First-principles data

With RPBE, we obtain for the Fe2MnSn3(001) surface in Cmmm, No. 65 an E_ad of H using RPBE of -0.73 eV, a RPBE E_ad(OH) of -0.30 eV and a RPBE adsorption energy of H relative to that of OH of -0.43 eV.
With PBEsol, we obtain for the Sb16Si7TcZn8(112) surface in I-4, No. 82 a surface energy σ of 0.59 J/m2.
With r2SCAN, we obtain for NaGe3P3 in Pmc21 an average volume per atom of 22.8 Å3/atom. Experimentally, it has a volume of 22.51 Å³/atom (93 K, diffraction).
With r2SCAN, we obtain for BSbSi2 in I-42d, No. 122 a magnetic moment of 0.00 Bohr magnetons per atom.
Calculations on AlCuSSe in Cc, No. 9 with HSE06 yield a calculated E_g of 2.69 eV.
With HSE06, we obtain for AsNiTi in Pnma, No. 62 a calculated E_g of 0.00 eV.
With r²SCAN+U, we obtain for Cu8NaO24Sr15 in C2, No. 5 a formation energy per atom of -2.30 eV atom⁻¹.
With r2SCAN, we obtain for AsCV3 in Cmcm, No. 63 a surface energy of the most stable facet and termination in the C-rich limit of 1.35 J/m2.
With HSE06, we obtain for CdSe5Zn4 in R3m, No. 160 a calculated smallest direct gap of 1.95 eV. Measurements on Cd0.2Zn0.8Se (alloy, zincblende, F-43m) find a band gap of 2.37 eV (film, 300 K, spectroscopic ellipsometry).
With r²SCAN+rVV10, we obtain for MnPtAsO6 in P-31c a density ρ of 7.70 g/cm³, an E_compound − E_competing phases of 51 meV per atom and a cohesive energy of the solid of 4.62 eV atom⁻¹.
With HSE06, we obtain for AgSeTl in Pnma, No. 62 a calculated smallest direct gap of 1.21 eV.
Calculations on a neutral Pd-site vacancy (V(Pd)) in TiAl3-type Pd3Tl with r²SCAN with the RPA's correction yield a formation energy of a neutral Pd vacancy including the random phase approximation correction of 1.07 eV.
Calculations on Sc8As4Se3 in C2/m with r²SCAN+rVV10 yield a modulus of rigidity of 55 GPa and a modulus of elasticity of 136 GPa.
With the study of adsorption in HSE06 (starting from r²SCAN's structures), we obtain for the BaLa2O5Zn(001) surface in I4/mcm, No. 140 an energy of fluorine adsorption with the Heyd–Scuseria–Ernzerhof (HSE06) functional of -0.313 eV.
With rev-vdW-DF2, we obtain for the NbSe5(40-1) surface in C2/m, No. 12 a surface energy σ of 0.34 J/m2.
Calculations on As3Ni2Pd4 in Amm2, No. 38 with r2SCAN yield a magnetic moment of 0.00 Bohr magnetons per atom.